DFT results

With rev-vdW-DF2, we obtain for monoclinic ordered WSe₁.₅Te₀.₅ (space group C2/m) a unit cell dimension a of 27.40 Å, a b of 3.361 Å, a lattice constant c of 5.806 Å, a crystal density of 9.276 g/cm^3, an average nearest-neighbor distance of 2.576 Å and a β (conventional cell) of 101.3 °. With PBEsol, we obtain for a neutral Zn monovacancy (V(Zn)) (site 1 of 5) in monoclinic ZnS (space group Cm) (calculated in a cell of 30 atoms) (remark: doubtful) a net μ_spin per cell of 0.120 Bohr magnetons and a largest atomic spin magnetic moment of 0.025 Bohr magnetons. Calculations on tetragonal SbSe₃ (space group P4/mmm) with PBEsol yield a density of states within about 0.2 eV of the Fermi energy of 0.557 states/eV per atom. With vdW-DF2, we obtain for the (10-10) surface of MnSb (space group P63/mmc) (10.3 Å film) a density of states within about 0.2 eV of the Fermi energy of 0.586 states/eV per atom, a spin polarization near the Fermi level of 5.06 % and a largest atomic spin magnetic moment of 3.446 Bohr magnetons. Calculations on cubic MgO (space group Fm3̄m) with r2SCAN yield an atomic volume of 9.2 Å3/atom. Experimentally, MgO (Fm-3m) has a volume of 9.44 Å³/atom (diffraction). Calculations on a (010)-oriented surface of orthorhombic CoVSi (space group Pnma) (7.0 Å thick film) with PBEsol yield an electron work function of 4.79 eV. With PBEsol, we obtain for an ultrathin sheet of GeSb₂SeTe₃ (remark: doubtful) an E_vac − E_CBM of 4.03 eV. With PBE, we obtain for a neutral Cl monovacancy (V(Cl)) (site 1 of 2) in mixed-valence perovskite AuCsCl₃ (calculated in a cell of 30 atoms) a computed widest band gap in the vicinity of the Fermi level of 1.033 eV and a computed E_LUMO − E_HOMO of 0.000 eV. With SevenNet-l3i5+D3(BJ) (machine-learned potential), we obtain for anti-CdCl2-type Cs2O (space group R-3m) an atomic volume of 34.4 Å3/atom. As measured, it has a volume of 33.10 Å³/atom (diffraction). With r2SCAN, we obtain for orthorhombic OsB₂ (space group Pmmn) a density of states within about 0.4 eV of the Fermi energy of 0.202 states/eV per atom. Calculations on the (11-20) surface of InGa2As2Sb (space group P3m1) (8.4 Å film) with PBEsol yield a valence band maximum below the vacuum level of 4.80 eV. With PBE, we obtain for a Ga-on-In substitution (Ga(In)) in tetragonal InH₂F (space group P4/mmm) (sublattice concentration 1/8) a density of states within about 0.4 eV of the Fermi energy of 0.054 states/eV per atom. With HSE06, we obtain for the (11-20) surface of SrAlSnH (space group P3m1) (4.5 Å film) a computed smallest direct gap of 1.406 eV. Calculations on rhombohedral Al₇P₄As₃ (space group R3m) with r²SCAN+D3(BJ) yield a computed widest band gap in the vicinity of the Fermi level of 1.717 eV and a computed E_LUMO − E_HOMO of 1.717 eV. With PBEsol, we obtain for a (110)-oriented surface of L10 NiPd (space group P4/mmm) (7.5 Å thick film) an average nearest-neighbor distance of 2.528 Å, a slab thickness d between the centres of the outermost atoms of 5.726 Å and a shortest nearest-neighbor distance of 2.486 Å. Calculations on rhombohedral Mn₂BiSbO₆ (space group R3) with PBE yield a unit cell dimension a of 5.599 Å and a lattice constant c of 14.09 Å.